DFT results

With HSE06, we obtain for Na3Au2I (space group P4/mmm) (remark: doubtful: it includes the strain energy of another functional's geometry) a heat of formation of -0.51 eV/atom.

Calculations on LaCoZnGa₂ (space group I-4m2) with optB88-vdW (remark: doubtful: it includes the strain energy of another functional's geometry) yield a heat of formation of -0.40 eV/atom.

Calculations on In₂Ga₃Sb₅ (space group I-4m2) with r2SCAN yield a heat of formation of -0.22 eV/atom.

With optB88-vdW, we obtain for KNaLi2Be4P4 (space group C2/m) (remark: doubtful: it includes the strain energy of another functional's geometry) a heat of formation of -0.60 eV/atom.

Calculations on Al₈C₂S₇O (space group Cm) with r2SCAN yield a heat of formation of -1.08 eV/atom.

Calculations on Y₂LuAuZn₂ (space group P-3m1) with r2SCAN yield a heat of formation of -0.58 eV/atom.

With HSE06, we obtain for CaHfIr2Al (space group I-4m2) a heat of formation of -0.83 eV/atom.

With SOGGA11, we obtain for M'-YTaO4 (space group P2/c) a heat of formation of -2.93 eV/atom. When YTaO4 (P2/c) is measured, the formation enthalpy is -2067 kJ/mol, or -3.571 eV/atom (M' monoclinic, powder, 298 K, oxide melt solution calorimetry with literature oxide enthalpies).